GFN1-xTB (tight binding) run on ordered AlAs0.875Sb0.125 (space group Pm) finished: volume = 22.1 Å³/atom
LDA run on gallium selenide (GaSe) (space group C2/m) (remark: doubtful: it relaxed to a cell whose proportions differ from the given one's by over 8%) finished: lowest optical phonon at the zone centre (negative if imaginary) = 94.85 cm⁻¹
PBE run on NaCl-type strontium telluride, +1% uniaxial strain along [111] finished: theoretical smallest direct gap = 2.466 eV; vs observed: unstrained SrTe (Fm-3m): smallest direct gap = 3.6 eV (optical spectroscopy)
PET-MAD-S 1.6 (machine-learned potential) run on GeSi3 (space group P-4m2), +2% biaxial strain in the (100) plane finished: volume = 21.4 Å³/atom
PBE run on SnCuPd2 (space group P2_1/m) finished: density of states within about 0.2 eV of the Fermi level = 0.347 states/eV per atom
rev-vdW-DF2 run on BiCuS3 (space group R3c), at 6 GPa finished: enthalpy relative to the R-3c structure = -211.4 meV/atom
LDA run on AgF (space group Pm-3m), +1% biaxial strain in the (001) plane (remark: without LO-TO splitting) finished: highest zone-center phonon frequency = 176 cm-1; vs observed: unstrained AgF (Fm-3m): zone-centre TO phonon = 176 cm⁻¹ (low temperature)
PBEsol run on 4H-silicon carbide, at 4 GPa finished: volume = 10.2 Å³/atom; vs observed: SiC (R3m) at ambient pressure: volume = 10.36 Å³/atom (diffraction)
HSE06+SOC run on PbSiCTe (space group R3m), at 3 GPa finished: theoretical band gap = 0.21 eV
rSCAN run on Ga4TeSeS2 (space group Pm) finished: hole mass (harmonic mean over directions) = 0.695 m_e
HSE06 run on BiAs5Se2Te7, 2D sheet, on the lattice of BiSb5Se2Te7 finished: electron affinity = 4.92 eV
PBEsol run on fluorite-type CoSi2 (space group Fm-3m) finished: bulk modulus = 195 GPa; vs observed: CoSi2 (Fm-3m): bulk modulus = 158 GPa (298 K, 660 Å film on Si(100), from fitted C11 and C12, Brillouin scattering)